Simulation summary

Q: What does PET-OMAD-S (machine-learned potential) give for RbAuTe [P63/mmc]?
A: The average volume per atom is 33.0 Å^3/atom.
In the lab, it shows a volume of 32.81 Å³/atom (diffraction).